At the PBE level, Cu2Co3 (P-3m1) (on the lattice of Cu2Al3) shows a mean distance to the nearest neighbour of 2.477 Å and a mean distance from the Co site to its first shell of neighbours of 2.702 Å.
At the LDA level, InGaO3 (R3c) (+1.6% biaxial strain in the (11-20) plane, other dimensions held) shows an energy relative to the unstrained cell of 6.890 meV/atom and a mean in-plane stress, positive in tension of 6.101 GPa.
At the SevenNet-l3i5 (machine-learned potential) level, BaPbSn2O6 (Amm2) (remark: without LO-TO splitting) shows a highest zone-center phonon of 641 cm-1.
At the WC level, Cs4ZnCl6 (Im-3m) shows a computed smallest direct gap of 4.202 eV.
According to RPBE, TaCo3 (P63/mmc) (at 5 GPa) has a density of states at the Fermi level of 0.780 states/eV per atom.
According to PBE+D3(BJ), HfPtS4 (P2/m) (-1.5% uniaxial strain along [001]) has a hole mass (harmonic mean over directions) of 0.553 m_e, an energy relative to the unstrained cell of 1.356 meV/atom and a uniaxial stress, positive in tension of -1.405 GPa.
According to RPBE, magnesium germanium nitride (MgGeN2) (P3m1) (remark: without LO-TO splitting) has a highest zone-center phonon of 764 cm-1.
At the LDA level, a sheet of BiInSe3 (+3.6% uniaxial strain in its plane, at right angles to a shortest lattice vector, other dimensions held) shows a computed smallest direct gap of 0.678 eV.
At the PBE+D3(BJ) level, CdI2-type magnesium iodide (+1.2% biaxial strain in the (0001) plane) shows an electron effective mass of 0.48 m_e.
At the PBE level, Mg2TiSiO6 (R3) (+3% uniaxial strain along [0001], other dimensions held) shows an energy relative to the unstrained cell of 7.423 meV/atom and a uniaxial stress, positive in tension of 7.982 GPa.
According to r2SCAN, TlGa3AlP5 (R3m) has a volume of 21.6 Å³/atom.
At the PBE level, SZO (SrZrO3) (P4mm) shows an electron effective mass of 0.59 m_e.
According to MACE-MPA-0 (machine-learned potential), NaLaHfTiO6 (F-43m) has a formation energy of -3.24 eV/atom.
According to PBEsol, scrutinyite-type stannic oxide (+1% biaxial strain in the (010) plane) (remark: doubtful) has a mean electronic relative permittivity of 4.915 and a long-wavelength refractive index (mean over directions) of 2.217. In the lab, unstrained SnO2 (rutile, P42/mnm) shows an electronic permittivity of 4 (directional average) and a refractive index of 2.006.
According to SCAN, FeNi3 (Pmmm) has a magnetic moment of 1.25 μB/atom. Experimentally, FeNi3 (Pm-3m) has a saturation moment per atom of 1.183 μB (magnetic induction).
According to PW91, SnMgO2 (P21/m) has a hole mass (harmonic mean over directions) of 1.189 m_e.
At the LDA level, Si3CSn2 (P3m1) (+1.5% biaxial strain in the (0001) plane) shows a volume of 20.4 Å³/atom.
According to PBEsol, InSc2AlN4 (P-4m2) (-0.75% biaxial strain in the (001) plane) (remark: without LO-TO splitting) has a highest zone-center phonon of 679 cm-1.
At the PBEsol level, Chevrel-phase LiMo6Se8 (+3% uniaxial strain along [1-100]) shows a volume of 19.9 Å³/atom.
At the PET-MAD-S 1.6+D3(BJ) (machine-learned potential) level, barium sulphide (BaS) (P63/mmc) (started as NiAs type) shows a formation energy of -2.44 eV/atom. In the lab, BaS (Fm-3m) shows a formation enthalpy of -110 kcal/mol (298 K).
At the LDA level, PbGeSiN4 (Pm) (remark: doubtful) shows a hole mass (harmonic mean over directions) of 1.572 m_e.
At the PBEsol level, nickel orthotellurate (Ni3TeO6) (R3) (-3% biaxial strain in the (0001) plane, other dimensions held) (remark: doubtful: the gap is so narrow that the bands may be inverted) shows a hole mass (harmonic mean over directions) of 2.520 m_e.
According to PET-OMat-S (machine-learned potential), In2AsP (P3m1) (+1% biaxial strain in the (0001) plane) has a volume of 28.5 Å³/atom.
According to r2SCAN, Ga2AlN3 (Immm) (+0.5% uniaxial strain along [001]) has a volume of 9.1 Å³/atom.
According to PBEsol, Ti3Mn3InBi (Amm2) (remark: doubtful) has a density of 8.211 g/cm³, a mean distance to the nearest neighbour of 2.504 Å, a lattice constant a of 4.471 Å, a lattice constant b of 6.257 Å, a lattice constant c of 9.140 Å and a mean distance from the Bi site to its 12 nearest neighbours of 2.908 Å.
At the r2SCAN+D3(BJ) level, Sc2InGaO6 (R3) (+3% uniaxial strain along [1-100]) (remark: without LO-TO splitting) shows a highest zone-center phonon of 647 cm-1.
At the PBE level, HfTiGe2Si2 (C2) (+1.6% uniaxial strain along [001]) shows a density of states within about 0.2 eV of the Fermi level of 0.360 states/eV per atom, an energy relative to the unstrained cell of 3.379 meV/atom and a uniaxial stress, positive in tension of 4.145 GPa.
According to PBE, a sheet of titanium diselenide (TiSe2) (+0.5% biaxial strain in its plane) has a mean distance to the nearest neighbour of 2.568 Å, a height between the outermost atoms of 3.086 Å, a shortest distance from Ti to its first shell of neighbours of 2.568 Å and a longest distance from Ti to its first shell of neighbours of 2.568 Å.
At the PBEsol level, CdHgSTe (R3m) (at 0.5 GPa) shows a change in volume of -1.023 %.
At the PBE+D3(BJ) level, InB7N6P2 (Cm) shows a density of states within about 0.4 eV of the Fermi level of 0.097 states/eV per atom.
According to PBEsol, Sr2Pd5Cd5 (P-6m2) has a density of states within about 0.4 eV of the Fermi level of 0.416 states/eV per atom.
At the MACE-MPA-0 (machine-learned potential) level, GaAlN2 (Pna21) shows an energy relative to the P2/m structure of -382.4 meV/atom.